Calculations on tetragonal Zn3WN4 (I-42m, no. 121) ((100) biaxial strain, ε = -2%) with TASK yield a calculated energy gap of 2.79 eV. Experiment gives unstrained Zn3WN4 (Pmn21) a band gap of 4.0 eV (powder, diffuse reflectance).
Calculations on trigonal Sr2LaRu3O9 (P-3m1, no. 164) with DFT-r2SCAN yield a calculated energy gap of 0.00 eV.
Calculations on KNa2As (R3m) with DFT-HSE06 yield a calculated energy gap of 0.44 eV.
Calculations on triclinic TaMo4 (P-1, no. 2) with DFT-HSE06 yield a calculated energy gap of 0.00 eV.
Calculations on hexagonal Hf4AsSnN2 (P-6m2, no. 187) with DFT-HSE06 yield a calculated energy gap of 0.00 eV.
With DFT-HSE06, we obtain for InGeS (R-3m) a calculated energy gap of 1.04 eV.
With GW (G0W0@HSE06), we obtain for monoclinic CsRbSnBrCl3I2 (C2, no. 5) a calculated energy gap of 4.04 eV.
With DFT-HSE06, we obtain for RbKAgSb (Ama2) a calculated energy gap of 1.74 eV.
With DFT-HSE06, we obtain for tetragonal germanium dioxide (ε_biax = -2.25% in the (110) plane, all other strains zero) a calculated energy gap of 4.47 eV. Experimentally, unstrained GeO2 (rutile, P42/mnm) has a band gap of 4.68 eV (10 K, optical absorption).
Calculations on cubic Ir4Mg3In5 (P-43m, no. 215) with HISS yield a calculated energy gap of 0.00 eV.
Calculations on tetragonal Be2Zn3S4Se (I-4m2, no. 119) (applied [100]–[001] shear of +3.6%) with MVS yield a calculated energy gap of 3.56 eV.
Calculations on monoclinic K3Tl2InI6 (Cm, no. 8) with DFT-PBEsol yield a calculated energy gap of 2.32 eV.
With DFT-HSE06, we obtain for monoclinic YAgSn2S4 (P2/m, no. 10) (+1% uniaxial strain parallel to [001]) a calculated energy gap of 1.18 eV.
Calculations on tetragonal ordered AuBr0.5I0.5 (P42cm, no. 101) with HSE06+D3(BJ) (remark: doubtful: it relaxed to a cell whose proportions differ from the given one's by over 8%) yield a calculated energy gap of 2.40 eV.
Calculations on orthorhombic PbAsO2I (Cmcm, no. 63) with DD-r²SCANH yield a calculated energy gap of 3.20 eV.
With AM05, we obtain for hexagonal HfNiAs (P63/mmc, no. 194) a calculated energy gap of 0.00 eV.
Calculations on CuPSe (Pnma) with rVV10 yield a calculated energy gap of 0.00 eV.
With r²SCANh, we obtain for Rb2KNaPt2C4 (Cm) a calculated energy gap of 1.46 eV.
With HISS, we obtain for trigonal Ta3TiVN5 (P3m1, no. 156) a calculated energy gap of 0.00 eV.
With DFT-HSE06, we obtain for tetragonal LuCoPO (P4/nmm, no. 129) ((001) biaxial strain, ε = -1.5%) a calculated energy gap of 0.00 eV.
With mTASK, we obtain for Mg2Cd3Se3Te2 (R3m) a calculated energy gap of 1.87 eV.
With DFT-HSE06, we obtain for ScZnGa2 (R-3m) a calculated energy gap of 0.00 eV.
Calculations on trigonal Sn2Sb2Te5 (P-3m1, no. 164) with r²SCAN+SOC (remark: doubtful: the gap is so narrow that the bands may be crossed or inverted) yield a calculated energy gap of 0.07 eV.
With DFT (LDA), we obtain for cubic barium hexafluorostannate (BaSnF6) (Fm-3m, no. 225) a calculated energy gap of 5.73 eV.